Q: What does MACE-MPA-0 (machine-learned potential) give for lead bismuth oxyiodide (#107)?
A: The average volume per atom is 23.5 Å³/atom.

Task: estimate the DFT-HSE06 result for BeCd₂O₃ (#44).
Answer: average volume per atom 12.4 Å³/atom

Q: What does DFT-r2SCAN give for LuTi2Ga4 (I4/mmm) (+1.2% uniaxial strain along [001])?
A: The average volume per atom is 17.3 Å³/atom.

Task: estimate the r2SCAN+D3(BJ) result for Sn₃TeS₃Se₂ (#8).
Answer: average volume per atom 25.8 Å³/atom

Q: What does DFT-PBEsol give for Ag₂PSe₄ (#121) (remark: doubtful: it relaxed to a cell whose proportions differ from the given one's by over 8%)?
A: The average volume per atom is 26.4 Å³/atom.

Task: estimate the DFT-PBEsol result for HfIrCu (#63) ((010)-plane biaxial strain: -2.25%).
Answer: average volume per atom 15.5 Å³/atom

Q: What does PET-MAD-S 1.6 (machine-learned potential) give for RbSe (#187)?
A: The average volume per atom is 38.8 Å³/atom.

Q: What does DFT-HSE06 give for Cu₂CaSnSSe₃ (#8)?
A: The average volume per atom is 25.2 Å³/atom.

Task: estimate the PET-MAD-S 1.6 (machine-learned potential) result for Ba₂Zn₄AlGaPb₂ (#38).
Answer: average volume per atom 24.8 Å³/atom

Task: estimate the SG4 result for InGa3P2Sb2 (C2).
Answer: average volume per atom 25.1 Å³/atom

Task: estimate the PET-OMat-S (machine-learned potential) result for Hf₂V₃Pt (#166).
Answer: average volume per atom 16.5 Å³/atom

Task: estimate the SCAN result for powellite (calcium molybdate).
Answer: average volume per atom 12.9 Å³/atom
Experimentally, it has a volume of 12.98 Å³/atom (diffraction).

Q: What does PET-MAD-S 1.6 (machine-learned potential) give for LuH2S2Cl (P21/m)?
A: The average volume per atom is 18.2 Å³/atom.

Q: What does optB88-vdW give for PdSnIn₂ (#65)?
A: The average volume per atom is 25.5 Å³/atom.

Q: What does DFT-HSE06 give for TiAu₂ (#139)?
A: The average volume per atom is 16.9 Å³/atom.
Measurements on it find a volume of 16.74 Å³/atom (diffraction).

Task: estimate the BEEF-vdW result for WRu₅Si₄ (#123).
Answer: average volume per atom 13.1 Å³/atom

Q: What does LAK give for SrAl₂C₂ (#164) ((0001)-plane biaxial strain: +1%)?
A: The average volume per atom is 14.5 Å³/atom.

Q: What does DFT-r2SCAN give for K₂HfWO₆ (#225)?
A: The average volume per atom is 12.9 Å³/atom.

Q: What does BEEF-vdW give for ZrNb₃S₈ (#164)?
A: The average volume per atom is 21.8 Å³/atom.

Task: estimate the DFT-PBEsol result for Cs₂PbF₆ (#164) (at 1.5 gigapascals).
Answer: average volume per atom 18.7 Å³/atom

Q: What does DFT (LDA) give for Li6S2Se (I4/mmm)?
A: The average volume per atom is 15.6 Å³/atom.

Task: estimate the DFT-PBEsol result for Ba2PoTe (P4/mmm).
Answer: average volume per atom 43.1 Å³/atom

Task: estimate the DFT-HSE06 result for HP-clinoenstatite magnesium metasilicate.
Answer: average volume per atom 10.2 Å³/atom
As measured, MgSiO3 (Pbca) has a volume of 10.42 Å³/atom (diffraction).

Q: What does vdW-DF3-opt2 give for In₂AlP₃ (#164) ((0001)-plane biaxial strain: -1%)?
A: The average volume per atom is 19.1 Å³/atom.

Task: estimate the DFT-HSE06 result for ordered In₀.₅Al₀.₅P (#160).
Answer: average volume per atom 23.0 Å³/atom

Task: estimate the r2SCAN+D3(BJ) result for ZnCdAl2Ga2O8 (C2/m).
Answer: average volume per atom 10.3 Å³/atom

Task: estimate the r2SCAN+D3(BJ) result for ScMoB₂ (#38).
Answer: average volume per atom 11.2 Å³/atom

Q: What does DFT (LDA) give for Pt₂CuAl (#225)?
A: The average volume per atom is 13.3 Å³/atom.

Q: What does DFT-r2SCAN give for Cr3Si-type Ta₃Pt?
A: The average volume per atom is 17.2 Å³/atom.

Q: What does AM05 give for SrIrRhSe6 (P312)?
A: The average volume per atom is 23.2 Å³/atom.

Q: What does MS1 give for Ca₂PbS₃ (#164)?
A: The average volume per atom is 24.8 Å³/atom.

Q: What does DFT (LDA) give for CaSe2 (C2/c)?
A: The average volume per atom is 23.9 Å³/atom.